Calculated properties

Sr$_2$CuGa$_3$Al$_4$ in P$\bar{4}$m2, no. 115
functional: r2SCAN
V/N: 20 Å³/atom

PdCr$_2$O$_6$ in Pnnm, no. 58
functional: r²SCAN+U
V/N: 10 Å³/atom

Zr$_2$VTe$_4$ in C2/m, no. 12
functional: r²SCAN+rVV10
V/N: 26 Å³/atom

LaIr$_2$Ga$_9$ in P6/mmm, no. 191
functional: r2SCAN
V/N: 18 Å³/atom

HfTa$_3$Mn$_8$ in P3m1, no. 156
functional: r2SCAN
V/N: 15 Å³/atom

LaFe$_2$Al$_3$ in Cmcm, no. 63
functional: r2SCAN
V/N: 18 Å³/atom

FeRhPt$_4$ in P$\bar{1}$, no. 2
functional: r2SCAN
V/N: 15 Å³/atom

BaAuZn in C2/m, no. 12
functional: r2SCAN
V/N: 27 Å³/atom

Rb$_2$YMg$_3$F$_{12}$ in R$\bar{3}$m, no. 166
functional: r2SCAN
V/N: 16 Å³/atom

HfCu2Ga2 in P4/nmm
functional: r2SCAN
V/N: 15 Å³/atom

Ca$_5$Si$_2$As$_6$ in Pbam, no. 55
functional: r2SCAN
V/N: 24 Å³/atom

NaNpO$_2$(OH)$_2$ in P2$_1$2$_1$2$_1$, no. 19
functional: r²SCAN+U
V/N: 11 Å³/atom
measured: volume 11.45 Å³/atom (298 K, diffraction)

Ba$_3$ScZr$_2$O$_9$ in P$\bar{3}$m1, no. 164
functional: r2SCAN
V/N: 15 Å³/atom

C14H23NO2 in P-1
functional: r²SCAN+rVV10
V/N: 8 Å³/atom

Fr$_3$AlF$_6$ in Fm$\bar{3}$m, no. 225
functional: r2SCAN
V/N: 21 Å³/atom

Sr$_2$ZnFeO$_6$ in Fm$\bar{3}$m, no. 225
functional: r²SCAN+U
V/N: 12 Å³/atom

Dy$_3$NS$_3$ in Pnma, no. 62
functional: r2SCAN
V/N: 21 Å³/atom

CaBeF$_4$ in I4$_1$/a, no. 88
functional: r2SCAN
V/N: 11 Å³/atom

Ni$_2$PtSn in P4/mmm, no. 123
functional: r2SCAN
V/N: 14 Å³/atom

LiAgF$_6$ in R$\bar{3}$, no. 148
functional: r2SCAN
V/N: 12 Å³/atom

La$_5$Si$_3$ in I4/mcm, no. 140
functional: r2SCAN
V/N: 28 Å³/atom
measured: volume 28.05 Å³/atom (diffraction)

VBrF in C2/m, no. 12
functional: r²SCAN+U+rVV10
V/N: 19 Å³/atom

SrPtP2O7 in Imma
functional: r2SCAN
V/N: 14 Å³/atom

Nb$_2$CoB$_2$ in P4/mbm, no. 127
functional: r2SCAN
V/N: 11 Å³/atom

Sc$_2$HfCo$_2$ in Cmmm, no. 65
functional: r2SCAN
V/N: 18 Å³/atom

cubic CsHgCl$_3$
functional: r²SCAN+rVV10
V/N: 29 Å³/atom
measured: volume 32.20 Å³/atom (diffraction)

Li$_2$Ba$_3$Si$_2$ in Pbcm, no. 57
functional: r2SCAN
V/N: 30 Å³/atom

Ag5In4 in P-1
functional: r2SCAN
V/N: 20 Å³/atom

ZrCuP in I4/mmm, no. 139
functional: r2SCAN
V/N: 15 Å³/atom

HfTi$_4$Rh$_5$ in P4/mmm, no. 123
functional: r2SCAN
V/N: 15 Å³/atom

Cs$_3$TlCl$_6$ in P2$_1$/c, no. 14
functional: r²SCAN+rVV10
V/N: 36 Å³/atom

LiInHfBr$_6$ in P$\bar{3}$1c, no. 163
functional: r²SCAN+rVV10
V/N: 32 Å³/atom